Calculated properties

With GFN1-xTB (tight binding), we obtain for the aluminum indium phosphide Al₃InP₄ (space group P4̄3m, cubic) (under uniaxial strain of -1% in the [001] direction) an average volume per atom of 22.6 A^3/atom. With GFN1-xTB (tight binding), we obtain for AlB₅N₃P₃ (space group Amm2, orthorhombic) (external pressure of 3 GPa) an average volume per atom of 11.8 A^3/atom. Calculations on Rb₂Y₂S₃O (space group Pm, monoclinic) with PBEsol yield an average volume per atom of 24.5 A^3/atom. With PBE, we obtain for GeSb₂SeTe₃ (space group Imm2, orthorhombic) (external pressure of 1 GPa) an average volume per atom of 31.2 A^3/atom. With PET-OMat-S (machine-learned potential), we obtain for Mn₂SiWO₇ (space group Cm, monoclinic) an average volume per atom of 13.4 A^3/atom. Calculations on L12 Fe₃Ni (space group Pm3̄m, cubic) (under uniaxial strain of +0.5% in the [001] direction) with EAM (force field) yield an average volume per atom of 10.6 A^3/atom. With PBE, we obtain for the cesium palladium fluoride CsPd₂F₅ (space group Imma, orthorhombic) (under biaxial strain of +0.75% in the (001) plane) an average volume per atom of 18.5 A^3/atom. Experimentally, unstrained CsPd2F5 (Imma) has a volume of 17.03 Å³/atom (diffraction). Calculations on BaClI (space group F4̄3m, cubic) with PBEsol yield an average volume per atom of 39.5 A^3/atom.